At the vdW-DF-C09 level, the (110) surface of ScVSi4 (F222) (4.2 Å film) shows a WF of 3.9 eV.
According to r2SCAN meta-GGA, a substitutional Ni impurity at the Si site (Ni(Si)) (site 1 of 5) in orthorhombic ordered WGe0.25Si1.75 (No. 38) (on 1 of 21 sublattice sites) has a unit-cell parameter a of 9.098 Å, a length of lattice vector b of 4.542 Å, a cell length c of 7.900 Å, an average of the 10 shortest interatomic distances from the doping site of 2.599 Å and a change in cell volume per atom of -0.116 %.
At the PET-OMat-S (machine-learned potential) level, neutral H in an interstitial position (H(i)) in monoclinic Pt2SSe2Te (No. 6) (relative to the pure elements, supercell of 24 atoms) (remark: doubtful: it includes the strain energy of another functional's geometry) shows a formation energy of 0.8 eV.
According to PBE0, the 4H-ZnS (11-20) surface (9.5 Å slab) has a calculated minimum direct band gap of 4.518 eV. When bulk ZnS (4H, P63mc) is measured, the band gap is 3.85 eV.
According to DFT (PBEsol), trigonal HfWCN (No. 156) has a DOS near E_F (about ±0.4 eV) of 0.375 states/eV per atom.
According to DFT (PBEsol), trigonal AgAl (No. 156) has a DOS near E_F (about ±0.4 eV) of 0.329 states/eV per atom.
According to MACE-MPA-0 (machine-learned potential), tetragonal LaSc (No. 123) (remark: doubtful: the cell and its end members may not have kept one structure) has an alloy formation energy referenced to the Fm-3m phases of lanthanum and scandium of 30.46 meV/atom.
According to PET-MAD-S 1.6 (machine-learned potential), hexagonal Mg3Sn (No. 194) has a C44 of 13.23 GPa, a polycrystalline Poisson's ratio ν (Hill average) of 0.341, a polycrystalline longitudinal elastic wave velocity v_l of 4.412 km/s, an isotropic aggregate V_S of 2.170 km/s and a Debye temperature Θ_D from the average sound velocity of 257.8 K.
At the BLYP level, the orthorhombic ordered Hf0.5Zr0.5Si (0 1 0) surface (No. 26) (15.9 Å slab) shows a calculated VBM–CBM gap of 0.0 eV.
According to DFT (PBE), trigonal ZrTaTe4 (No. 164) has a DOS near E_F (about ±0.4 eV) of 0.489 states/eV per atom.
At the MACE-MPA-0+D3(BJ) (machine-learned potential) level, Li2CO3 (C2/m) shows a formation enthalpy of -2.0 eV atom⁻¹. In the lab, Li2CO3 (C2/c) shows a formation enthalpy of -1200 kJ/mol (thermochemical compilation).
According to DFT-LDA, rhombohedral GeSe (R3m) has a bulk modulus B of 56 GPa. Measurements on GeSe (Pnma) find a bulk modulus of 37.9 GPa.
According to r2SCAN+rVV10, a neutral O vacancy (next to 1 Ge, 1 Hf and 1 Si) in HfGe2SiO8 (P2) (24-atom cell, from the pure elements) (remark: doubtful: it includes the strain energy of another functional's geometry) has a formation energy of 6.1 eV.
At the DFT (PBEsol) level, the orthorhombic Fe2CoNi (1 1 0) surface (No. 47) (6.1 Å slab) shows a magnetization M of 1.9 μB/atom.
According to PET-OMat-S (machine-learned potential), cubic Fe (No. 225) has an atomic volume of 10 A^3/atom. In the lab, it shows a volume of 11.58 Å³/atom (diffraction).
According to DFT (PBE), cubic ordered CdSe0.75S0.25 (No. 221) has an atomic volume of 23 A^3/atom.
At the DFT-LDA level, the (11-20) surface of GeSi4C (P3m1) (3.6 Å film) shows an ionization potential (IP) of 5.1 eV.
According to DFT (PBEsol), the (11-20) surface of Al2NP (P3m1) (6.9 Å film) has an ionization potential (IP) of 5.3 eV.
According to r2SCAN+D3(BJ), a neutral vacancy on the Te sublattice (V(Te)) (site 3 of 6) in trigonal Bi5SbTe6 (No. 156) (relative to the pure elements, supercell of 36 atoms) (remark: doubtful: it includes the strain energy of another functional's geometry) has a formation energy of 1.9 eV.
At the DFT-LDA level, sinoite (Si2N2O) shows an atomic volume of 12 A^3/atom. When it is measured, the volume is 11.70 Å³/atom (diffraction).
At the revPBE level, NaCl-type LuBi shows a DOS near E_F (about ±0.2 eV) of 0.146 states/eV per atom.
At the HSE06 hybrid DFT level, Si5GeN8 (Pm) shows a calculated VBM–CBM gap of 5.5 eV.
According to PET-OMat-S+D3(BJ) (machine-learned potential), a substitutional Fe impurity at the Al site (Fe(Al)) in trigonal In2AlGaSSe3 (No. 156) (on 1 of 4 sublattice sites) has a ΔE_sub of 1.6 eV.
At the PET-OMAD-S (machine-learned potential) level, orthorhombic ordered Si3.5Ge1.5C2 (No. 44) shows a formation enthalpy of 0.1 eV atom⁻¹.